r2SCAN run on Zn16RuSi15O48 (P1) finished: formation energy per atom = -2.36 eV/atom
LDA run on YZr2N3 (P-3m1) finished: formation energy per atom = -2.14 eV/atom
r²SCAN+rVV10 run on AgAlP2Se6 (C2) finished: formation energy per atom = -0.38 eV/atom
r2SCAN run on intermetallic LaCeNiPt (Amm2) finished: formation energy per atom = -0.74 eV/atom
r2SCAN run on titanium indium nitride Ti4InN (P63/mmc) finished: formation energy per atom = -0.70 eV/atom
r2SCAN run on Ba3GeO4 (Pmn21) finished: formation energy per atom = -2.46 eV/atom
r2SCAN run on Pr3Mg (I4/mmm) finished: formation energy per atom = -0.03 eV/atom
r2SCAN run on palladium mercury selenide Pd5HgSe (P4/mmm) finished: formation energy per atom = -0.23 eV/atom
r²SCAN+U run on nickel oxyhydroxide (NiO(OH)) (Cm) finished: formation energy per atom = -1.00 eV/atom; vs experiment: NiO(OH) (phase not stated): formation enthalpy -391.2 kJ/mol (298 K)
r²SCAN+D4 run on orthorhombic silicon diarsenide finished: formation energy per atom = -0.11 eV/atom; vs experiment: formation enthalpy -11.1 kJ/mol (298 K, direct synthesis drop calorimetry)
r2SCAN run on intermetallic YFe2Al (R-3m) finished: formation energy per atom = -0.19 eV/atom
r2SCAN run on Zr32C31 (Pm-3m), no spin finished: formation energy per atom = -1.00 eV/atom